Computed values

B1 LiH / PBE / static dielectric constant ε0 14.9 [lab value: static permittivity = 12.9]
high-temperature clinoenstatite (MgSiO3) (C2/c), +0.5% uniaxial strain along [100] / PBE / static dielectric constant ε0 7.0 [lab value: unstrained MgSiO3 (phase not stated): static permittivity = 6 (ceramic, at 1 MHz)]
ZnSiO3 (Imm2, No. 44), space group Cm before optimization / r2SCAN / static dielectric constant ε0 12.3
ordered InGa0.5Al0.5O3 (P-6m2, No. 187), uniaxially strained by -0.8% along [0001] / PBE / static dielectric constant ε0 11.8
CsCu3S2 (P-3m1, No. 164), uniaxially strained by -3% along [1-100] / PBE / static dielectric constant ε0 7.0
SrSnO3 (Pm-3m, No. 221), under 20 GPa pressure / LDA / static dielectric constant ε0 32.0 [lab value: SrSnO3 (Pnma) at ambient pressure: static permittivity = 12 (ceramic)]
ordered Cd0.75Zn0.25S (P-43m, No. 215), (001) plane strained biaxially by -0.5% / PBEsol (remark: doubtful) / static dielectric constant ε0 9.7
SrTiN2 (P4/nmm, No. 129), under 15 GPa pressure / PBEsol (remark: doubtful) / static dielectric constant ε0 27.6
CdZnSSe (P3m1), -0.5% biaxial strain in the (0001) plane / PBE (remark: doubtful) / static dielectric constant ε0 10.2
ordered ZnS0.5Se0.5 (Pmn21, No. 31) / PBEsol / static dielectric constant ε0 9.5
YInAlN3 (P3m1, No. 156) / r2SCAN / static dielectric constant ε0 40.3
ZrSiC2 (P63mc, No. 186) / PBEsol (remark: doubtful) / static dielectric constant ε0 20.1
ordered BaZr0.5Ti0.5O3 (P4mm, No. 99), in the unit cell of Pb2ZrTiO6 / PBE / static dielectric constant ε0 37.4
Ba2YNbO6 (Fm-3m, No. 225), uniaxially strained by -0.75% along [111] / PBE / static dielectric constant ε0 77.8 [lab value: unstrained Ba2YNbO6 (Fm-3m): static permittivity = 29 (ceramic, 300 K, at 4.9 GHz)]
ZrGeO4 (I-4m2), at 8 GPa / PBEsol / static dielectric constant ε0 12.0
InYO3 (P3m1, No. 156) / PBEsol / static dielectric constant ε0 23.6 [lab value: InYO3 (hexagonal, P63cm): static permittivity = 10 (298 K, impedance analysis)]
ordered NaBr0.75Cl0.25 (Pm-3m, No. 221) / PBEsol / static dielectric constant ε0 7.1
Al5P3As2 (I-4m2), -1.5% biaxial strain in the (110) plane / PBEsol / static dielectric constant ε0 10.8
elpasolite Cs2AgInCl6, under 2 GPa pressure / PBE (remark: doubtful) / static dielectric constant ε0 9.1
CaMg2Sb2 (P-3m1, No. 164), uniaxially strained by -1.2% along [1-100] / PBE / static dielectric constant ε0 17.4
w-BN, uniaxially strained by +1% along [0001] / PBEsol / static dielectric constant ε0 6.9 [lab value: unstrained BN (cubic): static permittivity = 7.1 (polycrystal, 298 K, hot-pressed compact of crystallites, infrared reflectivity oscillator analysis)]
RbF (Fm-3m), +2% uniaxial strain along [110] / LDA / static dielectric constant ε0 6.1 [lab value: unstrained RbF (Fm-3m): static permittivity = 5.99 (4.2 K)]
ZrSi2O6 (C2, No. 5) / PBEsol / static dielectric constant ε0 5.3
SrFCl (P4/nmm, No. 129), in the unit cell of SrFBr / PBE / static dielectric constant ε0 14.3 [lab value: unstrained SrFCl (P4/nmm): static permittivity = 8.2 (in the basal plane)]